DFT results

Formula & Symmetry & System & observed & Method & Atomic volume [A^3/atom] \\
\hline
WVS2Te2 & P-6m2 & - & - & PBE+D3(BJ) & 20.1 \\
Li$_4$WO$_4$ & I4/m & -1.5% uniaxial strain along [100] & - & GGA-PBEsol & 10.3 \\
Rb$_2$SnF$_6$ & Fm$\bar{3}$m & - & - & SevenNet-0 (machine-learned potential) & 20.3 \\
Mg$_3$Zn$_2$S$_5$ & I4/mmm & - & - & LDA & 16.5 \\
In$_3$Li$_5$O$_4$ & Pm & - & - & GGA-PBEsol & 14.3 \\
La2Ti2O7 & Cmc21 & - & La2Ti2O7 (P21): volume = 12.65 Å³/atom (diffraction) & MACE-MPA-0 (machine-learned potential) & 13.0 \\
TiWO$_5$ & Amm2 & -4.5% biaxial strain in the (100) plane & - & PET-OMat-S (machine-learned potential) & 12.3 \\
β-Ge$_3$N$_4$ & - & +0.5% biaxial strain in the (0001) plane & - & GGA-PBEsol & 12.5 \\
SnCSi2O8 & Cmmm & - & - & GGA-PBE & 9.3 \\
MnFe$_3$Pt$_2$Co$_2$ & Pmmm & - & - & PET-OMat-S (machine-learned potential) & 12.9 \\
RuPtGeSi & P2$_1$ & - & - & GGA-PBEsol & 13.9 \\
Zn$_7$S$_4$Se$_3$ & R3m & R3m order with 43% unlike pairs & - & PET-MAD-S 1.6 (machine-learned potential) & 20.9 \\
δ-WN & P-6m2 & - & volume = 10.23 Å³/atom (diffraction) & WC & 10.2 \\
SrPd$_2$As$_2$ & P4/nmm & - & - & GGA-PBEsol & 19.5 \\
Nb$_6$AlAs & Pm$\bar{3}$ & - & - & PET-OMAD-S (machine-learned potential) & 16.8 \\
Al$_4$AsSb$_3$ & Cmmm & - & - & GGA-PBE & 21.7 \\
NaMgAs & P4/nmm & -0.5% uniaxial strain along [100] & unstrained NaMgAs (P4/nmm): volume = 23.18 Å³/atom (diffraction) & LDA & 22.0 \\
Pt2Mo-type MoNi$_2$ & - & -1% biaxial strain in the (001) plane & - & GGA-PBEsol & 11.7 \\
MoCrC$_2$ & P6$_3$/mmc & -0.5% biaxial strain in the (0001) plane & - & PET-OMat-S (machine-learned potential) & 9.3 \\
SnSi$_{11}$ & R3 & - & - & GFN1-xTB (tight binding) & 22.6 \\
MgZrO$_3$ & I4/mcm & - & - & LDA & 12.1 \\
CdZnO$_2$ & Cm & - & - & r²SCAN & 14.0 \\
wurtzite GaAs & P6$_3$mc & +2.4% biaxial strain in the (0001) plane & unstrained GaAs (F-43m): volume = 22.59 Å³/atom (diffraction) & GGA-PBE & 24.7 \\
InSbSe$_3$ & R3m & at 4 GPa & - & GGA-PBEsol & 22.9 \\
AlB$_5$P$_6$ & Amm2 & at 3 GPa & - & PBE+D3(BJ) & 15.0 \\
rutile TiO2 & P42/mnm & - & volume = 10.41 Å³/atom (diffraction) & CHGNet 0.3.0 (machine-learned potential) & 10.7 \\
K$_2$TaNbO$_6$ & P4/mmm & - & - & GGA-PBE & 13.0 \\
CuS & P42/mmc & - & CuS (P63/mmc): volume = 17.01 Å³/atom (diffraction) & GGA-PBE & 18.4 \\
AuBiAsCl & R3m & - & - & PBE+D3(BJ) & 29.1 \\
W4S3Se4Te & Cm & -1.6% uniaxial strain along [010] & - & r²SCAN+D3(BJ) & 20.0 \\
Ag2Cu2Al & R3m & +2.4% uniaxial strain along [0001] & - & GGA-PBEsol & 14.5 \\
TiHf$_2$NbC$_4$ & C2/m & -1.6% biaxial strain in the (100) plane & - & GGA-PBEsol & 11.1 \\